ordered Hf5Zn0.5Cd0.5 in I4/mmm, no. 139 | HSEsol | cell volume per atom: 21 A^3/atom
IrRh3 intermetallic in Pmmm, no. 47 | HSE06 | cell volume per atom: 14 A^3/atom
MnCoAl in P4/nmm | r2SCAN | cell volume per atom: 11 A^3/atom
In in R-3m | HSE06 | cell volume per atom: 33 A^3/atom [observed: In (I4/mmm): volume = 26.02 Å³/atom (diffraction)]
Ti2SiC in P4/mmm, +1% uniaxial strain along [100] | HSE06 | cell volume per atom: 13 A^3/atom
RbK2OCl in P4/mbm, no. 127 | LDA | cell volume per atom: 25 A^3/atom
CuGa2AsS2 in I-4m2, no. 119 | HSE06 | cell volume per atom: 20 A^3/atom
tungsten semicarbide (W2C) in P-31m, no. 162 | r2SCAN | cell volume per atom: 12 A^3/atom
NaTlS (sodium thallium sulfide) in P3m1, no. 156 | SCAN+rVV10 | cell volume per atom: 26 A^3/atom
CaZnAgGa in F-43m | PBEsol | cell volume per atom: 19 A^3/atom
V4Ge3Sn in R3m | HSE12 | cell volume per atom: 18 A^3/atom
CdSnS2 (cadmium tin sulfide) in C2/m, no. 12, +2.4% biaxial strain in the (001) plane | r2SCAN+SOC | cell volume per atom: 23 A^3/atom
Ti2V3C4 in C2/m, at 12 GPa | PET-OMAD-S (machine-learned potential) | cell volume per atom: 10 A^3/atom
ullmannite-type IrBiS | PET-MAD-S 1.6 (machine-learned potential) | cell volume per atom: 20 A^3/atom
zinc aluminum selenide (ZnAl2Se4) in P-42m, no. 111 | LDA | cell volume per atom: 23 A^3/atom [observed: ZnAl2Se4 (I-4): volume = 23.58 Å³/atom (diffraction)]
Ca2MnN2 (calcium manganese nitride) in C2/m, no. 12 | r2SCAN | cell volume per atom: 16 A^3/atom
Ru4Al3Ge (ruthenium aluminum germanide) in Pmmm, no. 47 | SCAN+rVV10 | cell volume per atom: 13 A^3/atom
LaIn2 intermetallic in Imma, no. 74 | PET-OMAD-S (machine-learned potential) | cell volume per atom: 28 A^3/atom
HgMg3Te4 in Amm2 | r2SCAN | cell volume per atom: 34 A^3/atom
LaAuGa6 intermetallic in P4/mmm, no. 123 | HSE03 | cell volume per atom: 20 A^3/atom
CoSi in R-3m | r2SCAN | cell volume per atom: 12 A^3/atom
Na4Ni3Pd3 intermetallic in Cm, no. 8 | HSE06 (remark: doubtful) | cell volume per atom: 20 A^3/atom
Ge2Sn4SiC in Amm2, no. 38, +1.6% uniaxial strain along [100] | r2SCAN | cell volume per atom: 25 A^3/atom
Ba2RhPd intermetallic in R3m, no. 160 | r2SCAN+rVV10 | cell volume per atom: 37 A^3/atom
Hf2SnSSe5 in P3m1, no. 156, +2.4% uniaxial strain along [11-20] | PET-OMAD-S+D3(BJ) (machine-learned potential) | cell volume per atom: 23 A^3/atom
ordered Cd0.75Zn0.25Se in Amm2, no. 38 | PET-OMat-S (machine-learned potential) | cell volume per atom: 28 A^3/atom
YPdAg4 in F-43m | PBEsol | cell volume per atom: 18 A^3/atom
LaHgSi (lanthanum mercury silicide) in I41md, no. 109 | HSE06 | cell volume per atom: 25 A^3/atom
In2B2P3Sb in R3m | PBEsol | cell volume per atom: 20 A^3/atom
A15 Cr3Pt in Pm-3n, no. 223, at 6 GPa | MS-B86bl | cell volume per atom: 12 A^3/atom [observed: Cr3Pt (Pm-3n) at ambient pressure: volume = 13.08 Å³/atom (diffraction)]
Cd5S4Se in Cm, +3% uniaxial strain along [010] | Stillinger-Weber (force field) | cell volume per atom: 26 A^3/atom
CuAuZnGeSe4 in I-4 | PET-MAD-S 1.6 (machine-learned potential) | cell volume per atom: 23 A^3/atom